Simulation summary

We ran PBE0@PBE on Cd3SSe2 (space group Cmc21) and found that its computed bandgap energy is 2.1 eV.
When ordered Sc₀.₆In₀.₄N(110) (space group I4/mmm) (6.8 Å thick film) is calculated with PET-MAD-S 1.6 (machine-learned potential), the γ_surf is 1.2 J/m2.
We ran GGA-PBE on orthorhombic BaI₂ (space group Pnma) and found that its computed largest gap near EF is 3.516 eV and its computed energy of the lowest unoccupied state relative to the highest occupied state is 3.516 eV.
We ran DFT-LDA on a sheet of ScGe2SbSe5 (space group P3m1) (1 layer) and found that its computed Eg^dir is 0.738 eV.
When CGe₂Si₃ (space group P3m1) is calculated with GGA-PBEsol, the N(E) within ~0.4 eV of EF is 0.142 states/eV per atom.
When tetragonal HfO₂ is calculated with GGA-PBE, the atomic volume is 11 Å³ per atom. In the lab, HfO2 (P21/c) shows a volume of 11.53 Å³/atom (diffraction).
When B2 ClCs(110) (8.6 Å thick film) is calculated with revPBE (remark: doubtful: it includes the strain energy of another functional's geometry), the γ_surf is 0.1 J/m2.
When Mo₂Si₆W(001) (space group Immm) (19.2 Å thick film) is calculated with DFT-LDA (remark: doubtful: it includes the strain energy of another functional's geometry), the γ_surf is 3.1 J/m2.
We ran r2SCAN+SOC on WC-type NTa(112̄0) (7.4 Å thick film) and found that its N(E) within ~0.2 eV of EF is 0.488 states/eV per atom.
We ran SevenNet-l3i5 (machine-learned potential) on ordered AgSbTe₁.₅Se₀.₅ (space group I4/mmm) and found that its enthalpy of formation is 0.0 eV per atom.
When ordered NbPtS₀.₅Se₃.₅ (space group Pm) is calculated with MS2 (remark: doubtful: it includes the strain energy of another functional's geometry), the enthalpy of formation is -0.5 eV per atom.
When ordered NiGe₀.₅Si₀.₅(010) (space group P2₁/m) (3.4 Å thick film) is calculated with GGA-PBEsol (remark: doubtful: the k-mesh, or the interpolation on it, may be too coarse), the N(E) within ~0.2 eV of EF is 0.612 states/eV per atom.